Benchmark for C4H6N4O7 (P-1)

Volume
- calculated, r²SCAN+rVV10: 9.14 Å³/atom
- measured: 9.57 Å³/atom (100 K, diffraction)